First-principles data

Ni2Cu5 (C2/m), (100) facet, film 8.2 angstroms in thickness by PBEsol => theoretical energy band gap 0.00 eV
InGaS3 (Cm), (010) facet, film 3.8 angstroms in thickness by PBE+D3(BJ) => theoretical energy band gap 2.37 eV; vs experimental value: bulk InGaS3 (P61): band gap 2.73 eV (imaging spectroscopic ellipsometry)
HfGeO4 (hafnium germanate) (Cmmm), neutral H interstitial (H_i), 24-site supercell, all Δμ = 0 relative to the elemental phases by PBEsol => energy of formation 0.46 eV
YTiSi (P4/nmm), (100) facet, film 8.1 angstroms in thickness by r2SCAN => N(E) within ~0.2 eV of E_F 0.623 states/eV per atom, spin polarisation near the Fermi level -13.71 %, maximum local spin moment 0.917 μ_B
GeSiO4 (Cmmm), (010) surface, 6.1 Å film by PBE+D3 => electron affinity χ 5.41 eV
ZrHfSi2 (P21/m) by PBEsol => unit-cell parameter a 5.240 Å, lattice parameter b 3.766 Å, length of lattice vector c 6.884 Å, crystallographic density D_x 7.969 g cm⁻³, mean distance to the closest neighbouring atom 2.577 Å, lattice angle β of the conventional cell 90.20 °
HfZr (P-6m2), Sc substituting for Zr, 1 in 18 by r2SCAN => N(E) within ~0.4 eV of E_F 0.851 states/eV per atom
HfVO4 (Pmn21), neutral missing O atom (Va_O) (next to 1 V), 24-atom host supercell by r2SCAN (remark: doubtful: a label or description may not fit the structure that was computed) => average outward relaxation of the first-neighbor shell around the defect 0.215 Å, maximum host-atom displacement 0.216 Å
ZrCoH3 (zirconium cobalt hydride) (Cmcm) by PBE => N(E) within ~0.2 eV of E_F 0.380 states/eV per atom, spin polarisation near the Fermi level 4.79 %, maximum local spin moment 0.612 μ_B
AgBF4 (silver tetrafluoroborate) (Cmcm) by PBEsol => maximum zone-centre vibrational frequency of the computational cell 1049 cm^-1
Cs2GeCS (P-6m2) by PBE (remark: doubtful: it includes the strain energy of another functional's geometry) => ΔH_f 0.38 eV per atom
Ni3In2Sb2 (C2/m), (001) facet, film 5.1 angstroms in thickness by PBE => mean distance to the closest neighbouring atom 2.543 Å, slab thickness d between the centres of the outermost atoms 3.025 Å, shortest interatomic distance 2.445 Å
WS2 (tungsten disulfide) (P63/mmc), two-dimensional (2D) nanosheet, 2-layer-thick film by GLLB-SC => conduction-band effective mass 0.62 m_e
RhPd2 (P-3m1), (0001) facet, film 6.7 angstroms in thickness by LDA => N(E) within ~0.2 eV of E_F 2.155 states/eV per atom
RbCuTe (P4/nmm) by MACE-MPA-0+D3(BJ) (machine-learned potential) => ΔH_f -0.46 eV per atom
Nb2CuAl (Pmmm), neutral Nb-on-Al antisite defect (NbAl), 32-site supercell, all Δμ = 0 relative to the elemental phases by AM05 (remark: doubtful: it includes the strain energy of another functional's geometry) => energy of formation 1.16 eV
IrAgSi2 (Pmn21) by r2SCAN => ΔH_f -0.10 eV per atom
Ru3Rh (P-6m2), neutral Ru-on-Rh antisite defect (RuRh), 36-atom host supercell by PBE => N(E) within ~0.4 eV of E_F 0.920 states/eV per atom
Ti3CN2 (P-3m1), neutral missing C atom (VC), 24-site supercell, all Δμ = 0 relative to the elemental phases by r2SCAN => energy of formation 1.44 eV
Cu2As (P4/nmm), (001) facet, film 17.8 angstroms in thickness by PBE+D3(BJ) => electron work function 4.60 eV
SnO2 (tin dioxide) (Pbca), (010) facet, film 9.7 angstroms in thickness by PBEsol => surface energy γ 1.37 J/m2
alpha-cristobalite SiO2 (P41212) by PBE => theoretical energy band gap 5.77 eV; vs experimental value: SiO2 (α-quartz, P3121): band gap 8.9 eV
Heusler VCo2Si, (110) facet, film 8.0 angstroms in thickness by SevenNet-0 (machine-learned potential) => surface energy γ 1.43 J/m2
InAlB2Sb4 (Cm), (010) facet, film 4.0 angstroms in thickness by PET-OMat-S (machine-learned potential) => surface energy γ 0.31 J/m2